1. anatase TiO2 (I41/amd): DFT-HSE06 calculated energy gap 3.7 eV; vs measured: band gap = 3.3 eV (anatase, 298 K, stated as direct)
2. SrSeO3 (P2_1/m): DFT-HSE06 calculated energy gap 5.1 eV
3. PbSnS2 (P21): DFT-HSE06 calculated energy gap 1.2 eV; vs measured: PbSnS2 (Pnma): optical gap = 1.05 eV
4. Li4CeSn2 (R-3m): DFT-HSE06 calculated energy gap 0.0 eV
5. Zn2GeSe4 (I-42m): optB86b-vdW calculated energy gap 1.3 eV
6. BiCl2F (Pnma): DFT-HSE06 calculated energy gap 4.0 eV
7. K2ZrTeO6 (Fm-3m): G0W0 with spin-orbit coupling calculated energy gap 4.9 eV
8. Bi2HfWO8 (C2): DFT-HSE06 calculated energy gap 4.1 eV
9. SrCaGe (Pnma): DFT-HSE06 calculated energy gap 0.9 eV
10. FrTaB2O6 (Pmn2_1): DFT-HSE06 calculated energy gap 5.0 eV
11. HfBeB (Pmmm): DFT-r2SCAN calculated energy gap 0.0 eV
12. MgB4O7 (R-3): r2SCAN+rVV10 calculated energy gap 6.2 eV
13. Rb2Zn4As3H (P-3m1): DFT-HSE06 calculated energy gap 0.7 eV
14. BaNbO2N (P3_1): DFT-HSE06 calculated energy gap 2.8 eV; vs measured: BaNbO2N (alloy, Pm-3m): band gap = 1.7 eV
15. Na4Zn3Ni9O16 (P-1): DFT-r2SCAN calculated energy gap 0.3 eV
16. Cu2Si3P5 (C2): DFT-r2SCAN calculated energy gap 0.0 eV
17. RbBr2 (C2/m): DD-r2SCANH with spin-orbit coupling calculated energy gap 4.3 eV
18. KY2CuS4 (Cmcm): DFT-HSE06 calculated energy gap 1.9 eV
19. NaAsTe2 (C2): r2SCAN+rVV10 calculated energy gap 0.7 eV
20. NaLiBi2Te4 (R-3m): DFT-r2SCAN calculated energy gap 1.4 eV
21. SrS4O13 (C2/c): DFT-HSE06 calculated energy gap 6.8 eV
22. Ho2Ni2AlB6 (Cmmm): DFT-r2SCAN (remark: 4f levels left out) calculated energy gap 0.0 eV
23. BaAl2Ge2O8 (P-31c): DFT-r2SCAN calculated energy gap 4.5 eV
24. Ba2CdSe3 (Pnma): DFT-HSE06 calculated energy gap 2.5 eV